3R-GaSe, Re_{Ga} center (site 1 of 2), 1/14 substitution by HSE06+D3(BJ) -> calculated max. energy gap near EF 1.381 eV, calculated energy of the lowest unoccupied state relative to the highest occupied state 1.381 eV [observed: undoped GaSe (R3m): band gap = 2.0 eV]
orthorhombic MoO3, Gd_{Mo} center, Gd doping level: 25% by HSE -> calculated max. energy gap near EF 2.244 eV, calculated energy of the lowest unoccupied state relative to the highest occupied state 2.244 eV, total magnetic moment per cell 6 Bohr magnetons, largest local magnetic moment (spin contribution) 6.849 Bohr magnetons [observed: undoped MoO3 (orthorhombic alpha-MoO3, Pnma): band gap = 3.2 eV]
InGa4N5 (Cm), neutral N vacancy (site 4 of 5), 30-atom cell by SOGGA -> calculated max. energy gap near EF 1.917 eV, calculated energy of the lowest unoccupied state relative to the highest occupied state 0.000 eV [observed: In0.20Ga0.80N (alloy, P63mc): band gap = 2.4 eV (film, 298 K, n-type, corrected for Fermi energy using interpolated electron mass, resonant Raman scattering)]
MnPbNa2Cl6 (R3) by DD-PBE0 -> calculated max. energy gap near EF 5.598 eV, calculated energy of the lowest unoccupied state relative to the highest occupied state 5.598 eV, largest local magnetic moment (spin contribution) 4.585 Bohr magnetons
AlGa5P3Sb3 (Pmm2) by r2SCAN+D3(BJ) -> calculated max. energy gap near EF 0.566 eV, calculated energy of the lowest unoccupied state relative to the highest occupied state 0.566 eV
AlRbS2 (Ama2), neutral S_{Al} center, calculated in a cell of 48 atoms by HISS -> calculated max. energy gap near EF 2.347 eV, calculated energy of the lowest unoccupied state relative to the highest occupied state 1.433 eV, total magnetic moment per cell 1 Bohr magnetons, largest local magnetic moment (spin contribution) 0.311 Bohr magnetons
stannite-type CdCu2SiTe4, Be_{Cu} center, 1/8 substitution by HSE -> calculated max. energy gap near EF 1.185 eV, calculated energy of the lowest unoccupied state relative to the highest occupied state 0.000 eV
Ac2SH4 (R-3m) by HSE -> calculated max. energy gap near EF 3.507 eV, calculated energy of the lowest unoccupied state relative to the highest occupied state 3.507 eV